Computed values

According to DFT (r2SCAN), monoclinic Cu4Zn5Si in C2/m has a principal component of the electric field gradient at the silicon site of 4.41 ×10²¹ V/m² and an asymmetry parameter η of the Si EFG tensor of 0.32.
At the DFT (r2SCAN) level, monoclinic ZrPdZn2 in P2_1/m shows a Zr 4d orbital occupancy per atom of 3.3, a normalized first moment of the occupied Zr 4d projected density of states about E_F of -1.99 eV, a Pd 4d orbital occupancy per atom of 9.4, a normalized first moment of the occupied Pd 4d projected density of states about E_F of -3.64 eV, a Zn 3d orbital occupancy per atom of 9.9 and a normalized first moment of the occupied Zn 3d projected density of states about E_F of -7.34 eV.
According to DFT (r2SCAN), SrGdAgS3 in C2/m has a DOS effective mass m_d* of the conduction band of 0.53 m₀, an effective density of states in the conduction band at 300 K of 9.8e+18 per cm³, an energy of the next same-spin conduction band above the lowest conduction band of 0.66 eV, an effective hole mass of 0.69 m₀, a density of states effective mass of holes of 1.4 m₀ and an effective density of states in the valence band at 300 K of 4.1e+19 per cm³.
At the r2SCAN+rVV10 level, triclinic C26H34N2O4 in P-1 shows an effective hole mass along a direction 18 degrees from the crystallographic b axis of 3.6 m₀, a m_h* (16° from a*) of 7.7 m₀ and a m_h* (17° from c*) of 31 m₀.
According to r2SCAN+U, rhombohedral LiCr2TaO6 in R3 has an average volume per atom of 10.2 A^3/atom.
According to r2SCAN+rVV10, monoclinic ThPo2Cl2 in C2/m has a DOS at E_F with SOC of 0.27 per eV per atom.
Experiment gives FeSe (P4/nmm) a formation enthalpy of -69 kJ/mol (298 K). At the r2SCAN+rVV10 level, beta-FeSe in P4/nmm shows a formation energy per atom of -0.38 eV per atom.
According to DFT (r2SCAN), rhombohedral Ca2LaMg9 in R-3m has a λ at the reflectance dip of 520 nm and a reflectance at the dip minimum of 60 %.
At the r2SCAN+U shifted to the HSE06 gap level, monoclinic CaCrO3 in C2/c shows a calculated absorption onset energy minus bandgap of 0.25 eV, a direct-transition absorption onset at α = 10 × 10⁴ cm⁻¹ of 2.45 eV, an α at 589 nm (direct transitions only) of 1.1 per μm and an ideal solar cell efficiency η (thickness L = 0.5 μm, direct absorption) of 19.6 %.
At the r2SCAN+rVV10 level, monoclinic Bi(NO3)(SeO3) in C2/c shows a C44 of 13.2 GPa, a C55 of 22.4 GPa, a C66 of 11.7 GPa, a C15 of -8.7 GPa, a C25 of -3.9 GPa and a C35 of -19.9 GPa.
At the r2SCAN+U level, tetragonal Rb2PuTa2O7 in I4/mmm shows an unscreened Drude plasma energy of 2.04 eV, a lowest plasmon energy of 1.41 eV, an optical transparency window width ΔE above the plasmon of 3.68 eV, a solar absorptance at zero transmittance of 80 %, a VLT (10 nm film) of 93 % and a mean imaginary part of the interband dielectric function from 800 to 2500 nm of 1.7.
According to r2SCAN+rVV10, monoclinic RbTl2InBr4 in P2/m has an average volume per atom of 36.8 A^3/atom.
At the r2SCAN+rVV10 level, monoclinic C5H3CuIN3S in P2_1/c shows an electron m* (∥ b) of 5.7 m₀, a m_e* (12° from [10−1]) of 6.2 m₀ and a m_e* (8° from [101]) of 10 m₀.
At the r2SCAN+U level, trigonal CaLa2Mn3O9 in P-3c1 (remark: metallic, and in good metals electrons carry most of the heat) shows a K/G of 2.44, a longitudinal sound velocity of 6.82 km s⁻¹, a transverse acoustic velocity of 3.51 km s⁻¹, a Debye velocity of 3.93 km s⁻¹, a Debye temperature T_D of 518 K and a minimum lattice thermal conductivity of 1.5 W m⁻¹ K⁻¹.
At the hybrid DFT (HSE06) level, RbLiMnCl4 in P21/m shows a calculated energy gap of 5.65 eV.
According to DFT (r2SCAN), Ba2Ga4Al in P21/m has a Fermi-level DOS projected onto Ba 5d orbitals (per eV per Ba atom) of 0.38, a Fermi-level DOS projected onto Ga 4s orbitals (per eV per Ga atom) of 0.046, a Fermi-level DOS projected onto Ga 4p orbitals (per eV per Ga atom) of 0.29 and a Fermi-level DOS projected onto Al 3p orbitals (per eV per Al atom) of 0.38.
According to DFT (r2SCAN), Ba5GaIr2O11 in Pnma has an electron m* (∥ b) of 37 m₀ and a c-axis electron effective mass of 48 m₀.
At the DFT (r2SCAN) level, rhombohedral Sc2BiP in R-3m shows a magnitude of the Bi quadrupole coupling constant of 165 MHz, a highest Bi NQR frequency of 27.5 MHz, a principal component of the electric field gradient at the phosphorus site of -0.47 ×10²¹ V/m² and an asymmetry parameter η of the P EFG tensor of 0.00.
At the DFT (r2SCAN) level, the 193Ir Mössbauer effect in orthorhombic TaIrZn2 in Pmmn shows an Ir Mössbauer isomer shift with respect to iridium metal of 1.54 mm/s.
At the DFT (r2SCAN) level, Sc3MnCu2 in P4/mmm shows a principal component of the electric field gradient at the manganese site of -1.08 ×10²¹ V/m², an asymmetry parameter η of the Mn EFG tensor of 0.60, a magnitude of the Mn quadrupole coupling constant of 8.58 MHz, a highest Mn NQR frequency of 2.42 MHz, a principal component of the electric field gradient at the copper site of 0.28 ×10²¹ V/m² and an asymmetry parameter η of the Cu EFG tensor of 0.33.
At the DFT (r2SCAN) level, monoclinic Nd2AuP2O in C2/m shows a lightness in the CIE L*a*b* color space of 67, a CIE 1976 a* coordinate of -3, a CIELAB b* of 0.00 and a chroma C* of 3.
At the DFT (r2SCAN) level, tetragonal Mg5Rh2Ir in I4/mmm shows a calculated energy gap of 0.00 eV.
At the DFT (r2SCAN) level, tetragonal YCo9Si2 in I4_1/amd shows a plasma frequency of 2.40 eV, a Fermi velocity v_F (rms) of 1.97 ×10⁵ m/s, a product of resistivity and mean free path of 22.8 ×10⁻¹⁶ Ω m², a plasma frequency along the direction where it is lowest of 2.38 eV, a maximum plasma frequency of 2.43 eV and a ρ_0λ along the best axis of 22.5 ×10⁻¹⁶ Ω m².
When TiO2 (anatase, I41/amd) is measured, the smallest direct gap is 3.98 eV (experiment quoted from earlier work). When TiO2 (phase not stated) is measured, the band gap is 3.0 eV (298 K). According to hybrid DFT (HSE06), orthorhombic titanium dioxide (TiO2) in Pbcn has a calculated minimum direct energy gap of 3.70 eV and a calculated E_gap with SO coupling of 3.70 eV.